Calculated properties

dibarium ferrite in P4/mmm, tetragonal; r2SCAN+U; largest atomic magnetic moment: 3.72 μB; magnetization: 0.00 T; energy change from FM to the most stable non-FM ordering: -287 meV per magnetic atom; vs experiment: BaFeO2.5 (monoclinic vacancy-ordered perovskite, P21/c): ordered moment = 4.2 μB (for Fe, 300 K, neutron powder diffraction)
MgAlCrO$_4$ spinel in Imma, orthorhombic; r2SCAN+U; largest atomic magnetic moment: 2.44 μB; magnetization: 0.00 T; energy change from FM to the most stable non-FM ordering: -16 meV per magnetic atom
Sc$_3$VO$_6$ in Ibca, orthorhombic; r2SCAN+U (remark: the magnetic order is undecided); largest atomic magnetic moment: 1.55 μB; magnetization: 0.00 T; energy change from FM to the most stable non-FM ordering: 0.0 meV per magnetic atom
Sc2MgN in Pmmn; DFT (r2SCAN) (remark: the magnetic order is undecided); largest atomic magnetic moment: 0.11 μB; magnetization: 0.08 T; magnitude of the spin polarization at the Fermi level: 10 %
Ti$_6$SnSb in Pm-3, cubic; DFT (r2SCAN); largest atomic magnetic moment: 0.73 μB; magnetization: 0.50 T; magnitude of the spin polarization at the Fermi level: 45 %; energy change from FM to the most stable non-FM ordering: 10 meV per magnetic atom
TiNiGa in P-62m, hexagonal; r2SCAN+rVV10 (remark: the magnetic order is undecided); largest atomic magnetic moment: 0.20 μB; magnetization: 0.11 T; magnitude of the spin polarization at the Fermi level: 54 %; energy change from FM to the most stable non-FM ordering: 1 meV per magnetic atom
V3MoO6 in R3; hybrid DFT (HSE06); largest atomic magnetic moment: 1.54 μB; magnetization: 0.00 T; energy change from FM to the most stable non-FM ordering: -100 meV per magnetic atom
La3ZnSi3 in Imm2; DFT (r2SCAN); largest atomic magnetic moment: 0.20 μB; magnetization: 0.00 T; magnitude of the spin polarization at the Fermi level: 0.00 %; energy change from FM to the most stable non-FM ordering: -5 meV per magnetic atom
LaIr2O6 in P-31m; DFT (r2SCAN); largest atomic magnetic moment: 0.63 μB; magnetization: 0.00 T; energy change from FM to the most stable non-FM ordering: -7 meV per magnetic atom
Sc$_7$Al$_3$ in Immm, orthorhombic; DFT (r2SCAN) (remark: the magnetic order is undecided); largest atomic magnetic moment: 0.34 μB; magnetization: 0.16 T; magnitude of the spin polarization at the Fermi level: 49 %; energy change from FM to the most stable non-FM ordering: 3 meV per magnetic atom
Ti$_2$TaSn in Fm-3m, cubic; DFT (r2SCAN); largest atomic magnetic moment: 0.64 μB; magnetization: 0.00 T; magnitude of the spin polarization at the Fermi level: 0.00 %; energy change from FM to the most stable non-FM ordering: -7 meV per magnetic atom
HfV2O6 in Pbcn; r2SCANh (remark: the magnetic order is undecided); largest atomic magnetic moment: 0.76 μB; magnetization: 0.26 T; energy change from FM to the most stable non-FM ordering: 1 meV per magnetic atom
GdFe5Si3 in P4/mmm; DFT (r2SCAN); largest atomic magnetic moment: 7.13 μB; magnetization: 0.45 T; magnitude of the spin polarization at the Fermi level: 25 %; energy change from FM to the most stable non-FM ordering: -13 meV per magnetic atom
Fe2TiO5 in Cmc21; DFT (r2SCAN); largest atomic magnetic moment: 3.75 μB; magnetization: 0.00 T; energy change from FM to the most stable non-FM ordering: -236 meV per magnetic atom
cerium phosphate in P6$_2$22, hexagonal; r2SCAN+rVV10 (remark: the magnetic order is undecided); largest atomic magnetic moment: 0.95 μB; magnetization: 0.04 T; energy change from FM to the most stable non-FM ordering: 0.0 meV per magnetic atom
brownmillerite-type Sr$_2$Fe$_2$O$_5$ in Ima2, orthorhombic; r2SCAN+U; largest atomic magnetic moment: 3.89 μB; magnetization: 0.00 T; energy change from FM to the most stable non-FM ordering: -238 meV per magnetic atom; vs experiment: Sr2Fe2O5 (Pnma): ordered moment = 4.5 μB (for Fe, 77 K)
Rh$_2$Pt$_5$ in C2/m, monoclinic; DFT (r2SCAN); largest atomic magnetic moment: 1.04 μB; magnetization: 0.45 T; magnitude of the spin polarization at the Fermi level: 4 %; energy change from FM to the most stable non-FM ordering: 32 meV per magnetic atom
CeMo$_2$Si$_2$C in P4/mmm, tetragonal; DFT (r2SCAN); largest atomic magnetic moment: 0.70 μB; magnetization: 0.00 T; magnitude of the spin polarization at the Fermi level: 0.00 %; energy change from FM to the most stable non-FM ordering: -29 meV per magnetic atom
Ti4O3N in Pm-3m; DFT (r2SCAN); largest atomic magnetic moment: 0.71 μB; magnetization: 0.04 T; magnitude of the spin polarization at the Fermi level: 1 %
CoNi$_8$ in I4/mmm, tetragonal; DFT (r2SCAN); largest atomic magnetic moment: 2.08 μB; magnetization: 0.97 T; magnitude of the spin polarization at the Fermi level: 68 %; energy change from FM to the most stable non-FM ordering: 69 meV per magnetic atom
Ga$_4$V$_2$O$_9$ in C2/m, monoclinic; r2SCAN+U; largest atomic magnetic moment: 1.52 μB; magnetization: 0.00 T; energy change from FM to the most stable non-FM ordering: -12 meV per magnetic atom
MgCr2V2Se8 in Imm2; DFT (r2SCAN); largest atomic magnetic moment: 2.87 μB; magnetization: 0.33 T; energy change from FM to the most stable non-FM ordering: 22 meV per magnetic atom
SrMnCl$_4$ in P2/c, monoclinic; r2SCAN+U+rVV10; largest atomic magnetic moment: 4.45 μB; magnetization: 0.00 T; energy change from FM to the most stable non-FM ordering: -2 meV per magnetic atom
LuFe2Si2 in I4/mmm; DFT (r2SCAN); largest atomic magnetic moment: 2.55 μB; magnetization: 0.77 T; magnitude of the spin polarization at the Fermi level: 4 %; energy change from FM to the most stable non-FM ordering: 44 meV per magnetic atom
LiNb$_2$O$_5$ in Cmcm, orthorhombic; hybrid DFT (HSE06); largest atomic magnetic moment: 0.16 μB; magnetization: 0.00 T
PdCrSbO6 in P42nm; r2SCAN+U; largest atomic magnetic moment: 2.38 μB; magnetization: 0.00 T; energy change from FM to the most stable non-FM ordering: -5 meV per magnetic atom
Sc$_3$MoN$_4$ in P2/c, monoclinic; DFT (r2SCAN); largest atomic magnetic moment: 0.93 μB; magnetization: 0.00 T
CrB-type LaGa; DFT (r2SCAN); largest atomic magnetic moment: 0.03 μB; magnetization: 0.02 T; magnitude of the spin polarization at the Fermi level: 41 %
Ti$_6$AuIn in Pm-3, cubic; DFT (r2SCAN); largest atomic magnetic moment: 0.46 μB; magnetization: 0.00 T; magnitude of the spin polarization at the Fermi level: 0.00 %; energy change from FM to the most stable non-FM ordering: -10 meV per magnetic atom
Li$_3$Ni$_5$O$_{10}$ in P1, triclinic; r2SCAN+U; largest atomic magnetic moment: 1.65 μB; magnetization: 0.00 T; energy change from FM to the most stable non-FM ordering: -2 meV per magnetic atom
Ca$_2$CuN$_2$ in I4/mmm, tetragonal; r2SCAN+rVV10 (remark: the magnetic order is undecided); largest atomic magnetic moment: 0.26 μB; magnetization: 0.15 T; magnitude of the spin polarization at the Fermi level: 78 %; energy change from FM to the most stable non-FM ordering: 3 meV per magnetic atom
Tm$_3$Fe$_2$Ge$_3$ in Cmcm, orthorhombic; DFT (r2SCAN) (remark: 4f moments left out); largest atomic magnetic moment: 2.62 μB; magnetization: 0.03 T; magnitude of the spin polarization at the Fermi level: 10 %; energy change from FM to the most stable non-FM ordering: -60 meV per magnetic atom